anatase-type SnO2 [I41/amd] by vdW-DF => volume 15.2 Å³ per atom [expt.: SnO2 (P42/mnm): volume 11.91 Å³/atom (diffraction)]
MoSeTe [P-6m2] by HSE06@PBE => calculated band gap 1.14 eV
CoPd [P-3m1] by MEAM (force field) (remark: not the ground state) => volume 13.0 Å³ per atom
AuNiMn2Sb2 [R3m], at 2 gigapascals by DFT (PBEsol) => density of states within about 0.2 eV of the Fermi level 0.304 states/eV per atom, spin polarisation near the Fermi level 16.56 %, largest spin moment on one atom 3.829 μB
AlInGa2Sb4 [P-4m2], -0.5% biaxial strain in the (100) plane by DFT (r2SCAN) => calculated band gap 0.23 eV
Cd2SSe [Cm], +1.5% shear strain between [100] and [010] by GLLB-SC => calculated smallest direct gap 1.752 eV
NiCoRu [I4mm] by DFT (PBEsol) => density of states within about 0.2 eV of the Fermi level 1.401 states/eV per atom, mean Fermi velocity 3.015 10⁵ m/s, spin polarisation near the Fermi level -7.18 %, Drude plasma energy (mean over directions) 6.058 eV, Drude plasma energy (in the basal plane) 6.500 eV, Drude plasma energy (along c) 5.061 eV
NbTe2, freestanding sheet by DFT (PBE) => mean distance to the nearest neighbour 2.814 Å, height between the outermost atoms 4.249 Å, lattice constant a 3.389 Å, lattice constant b 6.661 Å, mean distance from the Nb site to its 8 nearest neighbours 2.906 Å
GePbCSn [P3m1], +1.5% (0001) biaxial strain by DFT (PBEsol) => volume 23.7 Å³ per atom
Ti2SnSr3O9 [Cmmm], +1.6% (001) biaxial strain by rigid-ion Morse (force field) => energy relative to the unstrained cell 5.455 meV/atom, mean in-plane stress, positive in tension 4.234 GPa
zinc-blende GaSb by optB88-vdW => bulk modulus 43 GPa [expt.: bulk modulus 57.92 GPa]
Co3RuGe2Si2 [Cm], -3% (001) biaxial strain, out-of-plane dimension fixed by MACE-MPA-0 (machine-learned potential) => energy relative to the unstrained cell 32.04 meV/atom, mean in-plane stress, positive in tension -13.89 GPa
Pt2Si3 [P63/mmc], +1.6% biaxial strain in the (0001) plane by LAK => density of states within about 0.2 eV of the Fermi level 0.259 states/eV per atom
AlScY2O6 [P-6m2], at 3 gigapascals by SevenNet-l3i5 (machine-learned potential) => volume 12.8 Å³ per atom
SnCsI2Br perovskite [P4/mmm] by DFT (PBEsol) => volume 43.9 Å³ per atom
WHfCSi [R3m] by DFT-LDA (remark: doubtful: it includes the strain energy of another functional's geometry) => energy of formation -0.36 eV per atom
Nb2TaN3 [P21/m], uniaxially strained by +2% along [001] by PET-OMat-S (machine-learned potential) => energy relative to the unstrained cell 2.780 meV/atom, uniaxial stress, positive in tension 3.929 GPa
Mn3VBa6O14 [Amm2] by DFT (r2SCAN) => calculated gap between filled and empty bands at the mesh's k-points, which can be wider than the band gap (0 if under 0.1 eV) 0.00 eV
RuHfN2 [P-6m2] by DFT (PBE) => density of states within about 0.2 eV of the Fermi level 0.710 states/eV per atom
Ru2LaKO6 [Amm2], +4.5% (001) biaxial strain, out-of-plane dimension fixed by MACE-MPA-0+D3(BJ) (machine-learned potential) (remark: without LO-TO splitting) => top optical phonon 477 cm⁻¹
Nb2ZrCN2 [P3m1] by DFT (PBEsol) => density of states within about 0.2 eV of the Fermi level 0.406 states/eV per atom, shear modulus (Hill average) 169.9 GPa, Young's modulus (Hill average) 429.1 GPa, elastic constant C11 514.7 GPa, elastic constant C12 167.9 GPa, elastic constant C13 220.6 GPa
FeSi-type RuSi [P213] by DFT (r2SCAN) => calculated smallest direct gap 0.398 eV [expt.: band gap 0.31 eV (activated resistivity)]
YSi2NbO8 [I-4] by SevenNet-0+D3(BJ) (machine-learned potential) => energy of formation -2.91 eV per atom
MoSSe, sheet by DFT (PBEsol) (remark: doubtful) => electron affinity 3.77 eV